Simulation summary

TiNb2Co2NiSi3(012) surface (Pnma), nonmagnetic calculation by r²SCAN → specific surface energy 2.9 J/m^2
BaIr4As12 (Im-3) by r2SCAN+rVV10 → total magnetic moment per atom 0.0 μ_B/atom
YHf2(21-30) surface (P6/mmm) by r²SCAN → vacuum work function 3.6 eV
Y3RuTe2 (C2/m) by r²SCAN → formation energy from the elements -1.1 eV per atom
Ni2Ga2Ge(01-11) surface (P-3m1) by RPBE (remark: on (01−11), C next to Ni, H to Ga and Ni) → final-state energy EFS for CH4 dissociation (adjacent fragments, RPBE) 1.63 eV
Ni2Pd4Pt3(109) surface (I4/mmm) by r²SCAN → specific surface energy 1.7 J/m^2
LaBi3O6 (P1) by r²SCAN → mean atomic volume 18 Å³/atom
gallium fluoride (Cmcm) by r²SCAN → ρ_calc 3.90 g/cm3, formation energy with respect to competing phases 10 meV per atom, cohesive energy 4.26 eV per atom; vs experimental value: GaF3 (R-3c): cohesive energy 4.35 eV per atom (heats of formation); GaF3 (trigonal, R-3c): density 4.47 g/cm³ (heated in F2 at 630 C)
Zr5C3N2 (R-3m) by r²SCAN → formation energy from the elements -1.4 eV per atom
ThFe4P2(221) surface (P42/mnm) by r²SCAN → specific surface energy 1.6 J/m^2
LiBaSr6Zn2Ti2N9 (P4/nmm) by r²SCAN → formation energy from the elements -1.0 eV per atom
LiScTiO4 (P4122) by r²SCAN → G-modulus 65 GPa, Young's modulus 166 GPa
TiInB (P-6m2) by r²SCAN → mean atomic volume 15 Å³/atom
alpha-tin monoxide by r²SCAN → mean atomic volume 18 Å³/atom; vs experimental value: volume 18.13 Å³/atom (296 K, diffraction)
Zr4Ti2In2C3Bi2 (P-3m1) by r²SCAN → ρ_calc 7.62 g/cm3, formation energy with respect to competing phases 40 meV per atom, cohesive energy 5.66 eV per atom, DOS at the Fermi level 0.38 per eV per atom
Ag2SiO3 (Cmc21) by HSE06+D3 → total magnetic moment per atom 0.0 μ_B/atom
Ta4Ag3Al4C2 (P-3m1), compare: mixture by RPBE → V0 (RPBE) 15.90 Å³/atom, energy of formation E_f at the RPBE level -0.333 eV per atom
Cs2Cu2SnS4 (Fddd) by r²SCAN → total magnetic moment per atom 0.0 μ_B/atom
Mg3Ti2O7 (P-1) by HSE06 → theoretical band gap Eg 4.8 eV
ordered Mg0.2Cd0.8Se(210) surface (I-4) by r2SCAN+rVV10 → ionization energy 6.1 eV
Zr2Ni2Sn (P4/mbm), (100) surface, no spin by r²SCAN → vacuum work function 3.7 eV
PbHg10RuSe4S8 (P1) by r2SCAN+rVV10 → theoretical band gap Eg 0.6 eV
CaGa4Ge2 (C2), nonmagnetic calculation by r²SCAN → mean atomic volume 20 Å³/atom
Ra3Ba13O16 (Im-3m) by r²SCAN → ρ_calc 6.49 g/cm3, formation energy with respect to competing phases 6 meV per atom, cohesive energy 5.10 eV per atom